AuAsTe4 in C2/m (at 6 GPa) was studied in PET-OMat-S (machine-learned potential), where its volume equals 25.2 Å³ per atom.
Within vdW-DF2, ZrHfO4 (zirconium hafnium oxide) in I4_1/a is found to have a volume of 12.0 Å³ per atom.
Within LDA, Mg2Zn2SeTe3 in P-4m2 is found to have a volume of 28.0 Å³ per atom.
ZrNb in P4/nmm was studied in HSE06, where its volume equals 20.5 Å³ per atom.
Within PBEsol, Mg3Hf5Zr in Cm is found to have a volume of 22.1 Å³ per atom.
La2SeSCl2 in Pmn2_1 was studied in optB88-vdW, where its volume equals 24.7 Å³ per atom.
K2PtS2 (potassium platinum sulfide) in Cmc2_1 was studied in r2SCAN+SOC, where its volume equals 24.9 Å³ per atom. Experiment gives K2PtS2 (Immm) a volume of 23.82 Å³/atom (diffraction).
BiSeBr in P6_3mc was studied in LDA, where its volume equals 29.6 Å³ per atom.
Within GFN1-xTB (tight binding), In4P3As in R3m is found to have a volume of 26.9 Å³ per atom.
Within HSE06+D3(BJ), Ag2ZrCl6 (silver zirconium chloride) in R-3 is found to have a volume of 23.9 Å³ per atom.
MgScPtAg intermetallic in F-43m was studied in r²SCAN, where its volume equals 17.6 Å³ per atom.
Ti4GeSi7 in P4mm was studied in r2SCAN+SOC, where its volume equals 14.3 Å³ per atom.
NaCa2AlS4 (sodium calcium aluminum sulfide) in I-42m was studied in vdW-DF3-opt2, where its volume equals 25.0 Å³ per atom.
Within SevenNet-0 (machine-learned potential), NaBiZr2O6 (sodium bismuth zirconium oxide) in R3 is found to have a volume of 14.2 Å³ per atom.
Within PET-OMat-S (machine-learned potential), BaSr3Al8 intermetallic in P3m1 is found to have a volume of 24.5 Å³ per atom.
Within GFN1-xTB (tight binding), 3R-WSe2 (remark: doubtful: it relaxed to a cell whose proportions differ from the given one's by over 8%) is found to have a volume of 18.7 Å³ per atom. In the lab, WSe2 (P63/mmc) shows a volume of 20.15 Å³/atom (diffraction).